1. 3C-SiC in F-43m, #216: RPBE (remark: without LO-TO splitting) maximum zone-center phonon frequency (no LO-TO splitting) 771 cm-1 [experiment: highest zone-centre phonon 797.5 cm⁻¹ (3C (zinc blende), 292 K, FTIR reflectance)]
2. SiCO4 in Cmmm, #65: DFT-LDA (remark: doubtful) computed lowest direct band-gap energy E_dir 2.345 eV
3. Au2Ga3Al3 in P-4m2, #115: PET-MAD-S 1.6 (machine-learned potential) (remark: without LO-TO splitting) maximum zone-center phonon frequency (no LO-TO splitting) 242 cm-1
4. PtTa2S4Se2, sheet: DFT (PBE) computed energy gap 0.0 eV
5. ThSb2 in P4/nmm, #129, -0.75% biaxial strain in the (110) plane: r2SCAN meta-GGA atomic volume 29 Å^3/atom [experiment: unstrained ThSb2 (P4/nmm): volume 28.97 Å³/atom (diffraction)]
6. TaMoSe4, sheet, on the lattice of TaMoS4: DFT (PBEsol) work function Φ 5.4 eV
7. zinc-blende InN, at 3 GPa: DFT (PBE) incompressibility 135 GPa [experiment: InN (P63mc) at ambient pressure: bulk modulus 126 GPa (powder)]
8. NaBiTe2 in P4/mmm, #123: PET-OMat-S (machine-learned potential) (remark: without LO-TO splitting) maximum zone-center phonon frequency (no LO-TO splitting) 174 cm-1
9. Mg3P2 in Ia-3, #206: HSE06 hybrid DFT computed energy gap 2.2 eV [experiment: band gap 1.6 eV (approximate value)]
10. HfPtSe4 in C2/m, #12, -1% biaxial strain in the (100) plane: r2SCAN+rVV10 lattice parameter along the a axis 13.54 Å, b-axis length 3.690 Å, unit-cell edge length c 6.147 Å, ρ 8.090 g/cm^3, nearest-neighbor distance averaged over all atoms 2.563 Å, shortest Se–neighbor distance in the first coordination shell 2.538 Å
11. MgSnS2, sheet, +1% uniaxial strain along a shortest lattice vector: DFT-LDA hole conductivity effective mass (directional harmonic mean) 1.277 m_0, elastic strain energy 0.310 meV per atom, uniaxial membrane stress (negative in compression) 0.286 N/m
12. ZrSi4GeN8 in I-4, -1.6% biaxial strain in the (001) plane: DFT (PBE) (remark: doubtful) hole conductivity effective mass (directional harmonic mean) 2.064 m_0
13. Hf3ZrSe8, sheet, +3% uniaxial strain along a shortest lattice vector: DFT (PBE) IP 5.6 eV
14. GeSn4 in R-3m, #166: GFN1-xTB (tight binding) incompressibility 60 GPa
15. 1T-PtSe2 in P-3m1: DFT-LDA lowest optical-branch frequency at the BZ center (negative for an imaginary mode) 165.2 cm-1
16. SrCaTi2O6 in I-42m, #121, -1.5% biaxial strain in the (001) plane: DFT (PBEsol) (001) out-of-plane strain 1.061 %
17. MoTiN2 in R-3m: PET-OMat-S (machine-learned potential) elastic stiffness constant C44 160.1 GPa, Poisson's ratio νH in the Hill approximation 0.362, longitudinal sound velocity vl (polycrystalline) 7.794 km s⁻¹, aggregate shear-wave velocity VS 3.622 km s⁻¹, Debye temperature from elastic constants 566.6 K
18. tetragonal rutile SnO2: SevenNet-0 (machine-learned potential) incompressibility 168 GPa [experiment: bulk modulus 212.3 GPa (rutile)]
19. AuCdSn2 in P-3m1, -3% biaxial strain in the (10-10) plane: DFT (PBEsol) unit-cell edge length c 5.440 Å, ρ 9.474 g/cm^3, nearest-neighbor distance averaged over all atoms 2.780 Å, shortest Sn–neighbor distance in the first coordination shell 2.839 Å, longest Sn bond length in the first coordination shell 3.066 Å, (10-10) out-of-plane strain 4.040 %
20. VPtTe4 in P2/m, #10, -1% biaxial strain in the (001) plane: DFT (PBE) near-Fermi-level density of states (DOS, window half-width ≈ 0.2 eV) 0.533 states/eV per atom, degree of spin polarisation around EF 40.56 %, largest on-site spin moment 2.062 μ_B
21. hexagonal Ge2Bi2Te5 in P-3m1, #164, -1.5% biaxial strain in the (0001) plane: rev-vdW-DF2 computed lowest direct band-gap energy E_dir 0.636 eV
22. Co5Ge2Si3 in P4/mmm, #123, +2.25% biaxial strain in the (001) plane, other dimensions held: DFT (PBEsol) computed energy gap 0.0 eV
23. InGaO3 in R-3, #148: DFT (PBEsol) lattice parameter along the a axis 5.233 Å, unit-cell edge length c 14.07 Å, ρ 6.943 g/cm^3, nearest-neighbor distance averaged over all atoms 1.986 Å, shortest Ga–neighbor distance in the first coordination shell 1.958 Å, longest Ga bond length in the first coordination shell 2.069 Å
24. Mn12Ni9Tl2P6 in Fm-3m, #225: DFT (PBE) formation energy from the elements -0.2 eV/atom
25. Li5TaO5 in C2/m, #12, +1.6% uniaxial strain along [100]: DFT (PBEsol) (remark: doubtful) hole conductivity effective mass (directional harmonic mean) 1.842 m_0
26. NbW2MoS8 in Pmm2, #25, -2% biaxial strain in the (010) plane: GFN1-xTB (tight binding) near-Fermi-level density of states (DOS, window half-width ≈ 0.4 eV) 0.287 states/eV per atom, elastic strain energy 8.343 meV per atom, half-trace of the in-plane stress tensor (compression negative) -4.234 GPa
27. zinc-blende GaAs in F-43m, +4.5% uniaxial strain along [110]: GFN1-xTB (tight binding) (remark: without LO-TO splitting) maximum zone-center phonon frequency (no LO-TO splitting) 215 cm-1 [experiment: unstrained GaAs (F-43m): highest zone-centre phonon 269.1 cm⁻¹ (polycrystal, 295 K, micro-Raman)]
28. HfTi3O8 in Cm, #8, +2.4% biaxial strain in the (001) plane: DFT (PBEsol) atomic volume 13 Å^3/atom
29. Mo3Mn3IrPt in Pm, #6: DFT (PBE) near-Fermi-level density of states (DOS, window half-width ≈ 0.2 eV) 1.170 states/eV per atom
30. In2Ga2SSe3 in P3m1, #156, -1.5% biaxial strain in the (0001) plane: PET-OMat-S+D3(BJ) (machine-learned potential) atomic volume 26 Å^3/atom
31. In2AlP3 in P-3m1, #164, P-3m1 order with 33% unlike pairs: DFT-LDA near-Fermi-level density of states (DOS, window half-width ≈ 0.4 eV) 0.426 states/eV per atom
32. NiAs-type CrSb, spins alternating (0001) planes: r2SCAN meta-GGA (remark: doubtful) near-Fermi-level density of states (DOS, window half-width ≈ 0.2 eV) 0.352 states/eV per atom, mean Fermi velocity ⟨vF⟩ 3.461 10⁵ m/s